{"compound": "BaO6SrTi2", "space_group": "#225", "system": "(111) plane strained biaxially by -0.75%", "method": "DFT (PBEsol)", "lattice constant a [Å]": 7.858, "density [g/cm³]": 5.705, "mean distance to the nearest neighbour [Å]": 2.125, "shortest distance from Sr to its first shell of neighbours [Å]": 2.767, "longest distance from Sr to its first shell of neighbours [Å]": 2.789, "strain normal to the (111) plane [%]": 0.461}
{"compound": "AsFSn2", "space_group": "#31", "method": "rev-vdW-DF2", "lattice constant a [Å]": 3.991, "lattice constant b [Å]": 9.819, "lattice constant c [Å]": 5.190, "density [g/cm³]": 5.410, "mean distance to the nearest neighbour [Å]": 2.510, "shortest distance from As to its first shell of neighbours [Å]": 2.679}
{"compound": "CuPt-ordered AsGa2P", "method": "DFT (PBE)", "lattice constant a [Å]": 3.977, "lattice constant c [Å]": 19.49, "density [g/cm³]": 4.578, "mean distance to the nearest neighbour [Å]": 2.411}
{"compound": "Zn2SSe", "space_group": "P3m1", "system": "-1.5% biaxial strain in the (0001) plane", "method": "DFT (PBE)", "lattice constant a [Å]": 3.889, "lattice constant c [Å]": 6.540, "density [g/cm³]": 4.687, "mean distance to the nearest neighbour [Å]": 2.378, "shortest distance from Zn to its first shell of neighbours [Å]": 2.354, "longest distance from Zn to its first shell of neighbours [Å]": 2.483}
{"compound": "NaNbO3", "space_group": "#38", "system": "uniaxially strained by -2% along [010]", "method": "DFT (PBEsol)", "lattice constant a [Å]": 3.923, "lattice constant b [Å]": 5.483, "lattice constant c [Å]": 5.700, "density [g/cm³]": 4.439, "mean distance to the nearest neighbour [Å]": 2.014, "shortest distance from Nb to its first shell of neighbours [Å]": 1.870, "experiment": "unstrained NaNbO3 (orthorhombic, Pbcm): density = 4.55 g/cm³"}
{"compound": "Ge2STe", "space_group": "#6", "system": "(001) plane strained biaxially by +1%", "method": "DFT (PBEsol)", "lattice constant a [Å]": 4.217, "lattice constant b [Å]": 4.003, "lattice constant c [Å]": 5.821, "density [g/cm³]": 5.170, "mean distance to the nearest neighbour [Å]": 2.560, "shortest distance from Ge to its first shell of neighbours [Å]": 2.424}
{"compound": "SrCu2Sb2", "space_group": "P4/nmm", "method": "r2SCAN meta-GGA", "lattice constant a [Å]": 4.564, "lattice constant c [Å]": 10.79, "density [g/cm³]": 6.774, "mean distance to the nearest neighbour [Å]": 2.786, "shortest distance from Sr to its first shell of neighbours [Å]": 3.429, "longest distance from Sr to its first shell of neighbours [Å]": 3.952, "experiment": "a = 4.516, c = 10.901 Å (CaBe2Ge2-type tetragonal, 300 K, powder XRD)"}
{"compound": "GaIn3Se2Te2", "space_group": "#156", "method": "PBE+D3(BJ)", "lattice constant a [Å]": 4.110, "lattice constant c [Å]": 16.74, "density [g/cm³]": 5.608, "mean distance to the nearest neighbour [Å]": 2.692, "shortest distance from Ga to its first shell of neighbours [Å]": 2.618, "longest distance from Ga to its first shell of neighbours [Å]": 2.693}
{"compound": "LiNbO3-type GeO3Zn", "method": "r2SCAN meta-GGA", "lattice constant a [Å]": 5.026, "lattice constant c [Å]": 13.06, "density [g/cm³]": 6.484, "mean distance to the nearest neighbour [Å]": 1.897, "shortest distance from Zn to another atom [Å]": 1.977}
{"compound": "Ge2In2O7", "space_group": "#227", "method": "r2SCAN meta-GGA", "lattice constant a [Å]": 9.738, "density [g/cm³]": 7.004, "mean distance to the nearest neighbour [Å]": 1.945, "shortest distance from In to its first shell of neighbours [Å]": 2.108, "longest distance from In to its first shell of neighbours [Å]": 2.108}
{"compound": "O5Sr2Zn3", "space_group": "#71", "system": "at 4 gigapascals", "method": "DFT (PBE)", "lattice constant a [Å]": 3.346, "lattice constant b [Å]": 4.219, "lattice constant c [Å]": 18.43, "density [g/cm³]": 5.763, "mean distance to the nearest neighbour [Å]": 2.123}
{"compound": "Ba2YNbO6", "space_group": "Fm-3m", "system": "+1% biaxial strain in the (111) plane", "method": "DFT (PBEsol)", "lattice constant a [Å]": 8.439, "density [g/cm³]": 6.108, "mean distance to the nearest neighbour [Å]": 2.206, "shortest distance from Ba to its first shell of neighbours [Å]": 2.943, "longest distance from Ba to its first shell of neighbours [Å]": 3.004, "strain normal to the (111) plane [%]": -0.848, "experiment": "unstrained Ba2YNbO6 (Fm-3m): a = 8.434 Å (295 K, powder XRD); unstrained Ba2YNbO6 (Fm-3m): density = 6.11 g/cm³"}
{"compound": "rutile-type CoF2", "method": "DFT (PBEsol)", "lattice constant a [Å]": 4.616, "lattice constant c [Å]": 3.189, "density [g/cm³]": 4.738, "mean distance to the nearest neighbour [Å]": 1.980, "shortest distance from Co to its first shell of neighbours [Å]": 1.980, "longest distance from Co to its first shell of neighbours [Å]": 2.047, "experiment": "a = 4.696, c = 3.179 Å (293 K, diffraction), density = 4.43 g/cm³"}
{"compound": "CaPdV", "space_group": "#57", "method": "DFT (PBE)", "lattice constant a [Å]": 5.930, "lattice constant b [Å]": 8.291, "lattice constant c [Å]": 5.157}
{"compound": "Ca2FeNiO5", "space_group": "#46", "method": "PBE+U", "lattice constant a [Å]": 14.85, "lattice constant b [Å]": 5.666, "lattice constant c [Å]": 5.315}
{"compound": "TiMoSTe3", "space_group": "P3m1", "method": "rev-vdW-DF2", "lattice constant a [Å]": 3.532, "lattice constant c [Å]": 13.48, "density [g/cm³]": 6.372, "mean distance to the nearest neighbour [Å]": 2.641}
{"compound": "Al2Cu", "space_group": "#71", "method": "DFT (PBE)", "lattice constant a [Å]": 2.810, "lattice constant b [Å]": 3.800, "lattice constant c [Å]": 8.274, "density [g/cm³]": 4.417, "mean distance to the nearest neighbour [Å]": 2.700, "experiment": "Al2Cu (I4/mcm): density = 4.35 g/cm³"}
{"compound": "Hg2O", "space_group": "#224", "system": "at 0.5 gigapascals", "method": "r2SCAN meta-GGA", "lattice constant a [Å]": 5.175, "density [g/cm³]": 9.995, "mean distance to the nearest neighbour [Å]": 2.241, "shortest distance from Hg to its first shell of neighbours [Å]": 2.241, "longest distance from Hg to its first shell of neighbours [Å]": 2.241, "change in volume [%]": -0.957}
{"compound": "GaInN2", "space_group": "#156", "system": "(0001) plane strained biaxially by -1%", "method": "DFT (PBEsol)", "lattice constant a [Å]": 3.321, "lattice constant c [Å]": 5.533, "density [g/cm³]": 6.681, "mean distance to the nearest neighbour [Å]": 1.986, "shortest distance from Ga to its first shell of neighbours [Å]": 1.919, "longest distance from Ga to its first shell of neighbours [Å]": 2.009}
{"compound": "B2CoFe", "space_group": "#31", "system": "(001) plane strained biaxially by -0.75%", "method": "DFT (PBE)", "lattice constant a [Å]": 2.968, "lattice constant b [Å]": 5.277, "lattice constant c [Å]": 3.984, "density [g/cm³]": 7.258, "mean distance to the nearest neighbour [Å]": 1.957, "shortest distance from B to its first shell of neighbours [Å]": 1.804}
{"compound": "CoFeNiPd", "space_group": "#47", "method": "DFT (PBEsol)", "lattice constant a [Å]": 3.559, "lattice constant b [Å]": 3.582, "lattice constant c [Å]": 3.692, "density [g/cm³]": 9.875, "mean distance to the nearest neighbour [Å]": 2.525, "shortest distance from Fe to its first shell of neighbours [Å]": 2.525}
{"compound": "LiPb", "space_group": "P4/mmm", "method": "DFT (PBEsol)", "remark": "doubtful: the k-mesh, or the interpolation on it, may be too coarse", "lattice constant a [Å]": 3.475, "lattice constant c [Å]": 3.582}
{"compound": "zinc-blende BeO", "system": "(111) plane strained biaxially by -0.8%", "method": "DFT (PBE)", "lattice constant a [Å]": 3.811, "density [g/cm³]": 3.001, "mean distance to the nearest neighbour [Å]": 1.648, "shortest distance from O to its first shell of neighbours [Å]": 1.648, "longest distance from O to its first shell of neighbours [Å]": 1.658, "strain normal to the (111) plane [%]": 0.231, "experiment": "unstrained BeO (wurtzite, P63mc): density = 3.03 g/cm³"}
{"compound": "LaOS", "space_group": "#64", "method": "DFT (PBEsol)", "lattice constant a [Å]": 13.16, "lattice constant b [Å]": 5.869, "lattice constant c [Å]": 5.865, "density [g/cm³]": 5.483, "mean distance to the nearest neighbour [Å]": 2.282, "shortest distance from La to its first shell of neighbours [Å]": 2.369, "experiment": "a = 13.215, b = 5.943, c = 5.938 Å (diffraction, on the paper's own axes)"}
{"compound": "HfS4V", "space_group": "#187", "system": "(0001) plane strained biaxially by +1.6%", "method": "PBE+D3(BJ)", "lattice constant a [Å]": 3.394, "lattice constant c [Å]": 11.65, "density [g/cm³]": 5.107, "mean distance to the nearest neighbour [Å]": 2.471, "shortest distance from V to its first shell of neighbours [Å]": 2.419, "longest distance from V to its first shell of neighbours [Å]": 2.419}
{"compound": "C2PtSi2Sn", "space_group": "#44", "system": "uniaxially strained by -1% along [100]", "method": "DFT (PBE)", "lattice constant a [Å]": 3.044, "lattice constant b [Å]": 3.221, "lattice constant c [Å]": 17.46, "density [g/cm³]": 7.644, "mean distance to the nearest neighbour [Å]": 2.004, "shortest distance from Pt to its first shell of neighbours [Å]": 2.385}
{"compound": "CoCsF5K2", "space_group": "#127", "method": "PBE+U", "lattice constant a [Å]": 7.463, "lattice constant c [Å]": 6.315}
{"compound": "TiNbO4", "space_group": "Cmmm", "system": "at 4 GPa", "method": "DFT (PBEsol)", "lattice constant a [Å]": 6.584, "lattice constant b [Å]": 6.716, "lattice constant c [Å]": 2.941, "density [g/cm³]": 5.230, "mean distance to the nearest neighbour [Å]": 1.969, "mean distance from the Ti site to its 6 nearest neighbours [Å]": 1.964}
{"compound": "MoS4Ta", "system": "two-dimensional structure", "method": "DFT (PBEsol)", "lattice constant a [Å]": 3.231, "lattice constant b [Å]": 5.605, "mean distance to the nearest neighbour [Å]": 2.413, "height between the outermost atoms [Å]": 3.111, "shortest distance from S to its first shell of neighbours [Å]": 2.408, "longest distance from S to its first shell of neighbours [Å]": 2.449}
{"compound": "As2GaK2Ni", "space_group": "#64", "method": "DFT (PBE)", "lattice constant a [Å]": 11.71, "lattice constant b [Å]": 20.51, "lattice constant c [Å]": 5.597}
{"compound": "Cd2Sn2AsP3", "space_group": "P1", "method": "r2SCAN meta-GGA", "lattice constant a [Å]": 5.971, "lattice constant b [Å]": 6.001, "lattice constant c [Å]": 7.209, "density [g/cm³]": 4.994, "mean distance to the nearest neighbour [Å]": 2.548}
{"compound": "Mn2CuAs2O8", "space_group": "P21/c", "method": "PBE+U", "lattice constant a [Å]": 4.975, "lattice constant b [Å]": 10.23, "lattice constant c [Å]": 8.467, "β of the conventional cell [°]": 125.4}